Calculated properties

monoclinic Pd3Pt3Cu4 (P2/m), SL with (m, n) = (1, 1); r2SCAN+D3(BJ)-ATM; V/N: 14 Å³/atom
Sc3Sb2Te (P-3m1); HSE06; V/N: 25 Å³/atom
cubic wolfram (W) (Im-3m); OFR2; V/N: 16 Å³/atom [expt.: volume = 15.85 Å³/atom (diffraction)]
NbRu3 (P63/mmc); HSE06 (remark: doubtful: it includes the strain energy of another functional's geometry); E_form: -0.2 eV per atom
monoclinic ZnCdSb2P2 (Pm), SL with (m, n) = (2, 2); HSE06; calculated energy gap: 0.0 eV
TaNbCSe2, atomically thin sheet; r2SCAN+D3(BJ); a-axis length: 3.321 Å; mean nearest-neighbour distance: 2.387 Å; thickness between the outermost atoms: 5.870 Å
tetragonal CoCuF4 (P-42_1m), SL with (m, n) = (2, 2); GGA-PBEsol; net magnetization: 0.7 μ_B/atom
tetragonal Hf4Fe3Ir (P4/mmm); LDA; net magnetization: 0.1 μ_B/atom
orthorhombic Hf2ZrN (Cmmm); PET-OMAD-S (machine-learned potential); E_form: -1.0 eV per atom
tetragonal BaPdRuGe2 (I-4m2); GGA-PBEsol; E_form: -0.6 eV per atom
SrCaAgMg (Pm), 1 + 1 superlattice; r²SCAN; E_form: -0.1 eV per atom
Ti2Al3Pt3 (R-3m), 2 + 2 superlattice; r2SCAN+SOC; E_form: -0.8 eV per atom
NbSeTe, atomically thin sheet, bilayer, 180° twist, Se above a hollow site; r2SCAN+D3(BJ); a-axis length: 3.575 Å; mean nearest-neighbour distance: 2.665 Å; thickness between the outermost atoms: 10.08 Å; vertical separation of the two layer centers: 6.603 Å
rhombohedral Ba2La4FeCo (R3m), SL with (m, n) = (1, 1); HSE06; V/N: 37 Å³/atom
cubic monocalcium silicate perovskite (Pm-3m); GGA-PBEsol; V/N: 9 Å³/atom [expt.: CaSiO3 (P-1): volume = 12.18 Å³/atom (diffraction)]
wurtzite GaAs (P63mc); GFN1-xTB (tight binding); bulk modulus: 54 GPa [expt.: GaAs (phase not stated): bulk modulus = 75.5 GPa (298 K, cubic, from single-crystal elastic constants)]
LuTi2Ir2 (I4/mmm); HSE06 (remark: doubtful: it includes the strain energy of another functional's geometry); E_form: -0.9 eV per atom
monoclinic WV2Re2Al (Pm), SL with (m, n) = (2, 2); HSE06; calculated energy gap: 0.0 eV
tetragonal Co2PtPdCu2 (P-4m2); GGA-PBEsol; calculated energy gap: 0.0 eV
trigonal HfTiBr3Cl3 (P31m), SL with (m, n) = (1, 1); r2SCAN+D3(BJ); E_form: -1.9 eV per atom
Zr8NiPtAlGa (P422), 1 + 1 superlattice; SevenNet-l3i5 (machine-learned potential); ω_max(Γ) of the simulation cell: 272.9 cm^-1
rhombohedral NbWS4 (R-3m), SL with (m, n) = (1, 1); GFN1-xTB (tight binding); electronic density of states near the Fermi level (within about 0.4 eV): 0.668 states/eV per atom
orthorhombic Mn2FeNi (Cmmm); r2SCAN-L; net magnetization: 0.8 μ_B/atom
rhombohedral Hf4Ga2BC (R3m), SL with (m, n) = (1, 1); r2SCAN+SOC; electronic density of states near the Fermi level (within about 0.4 eV): 0.508 states/eV per atom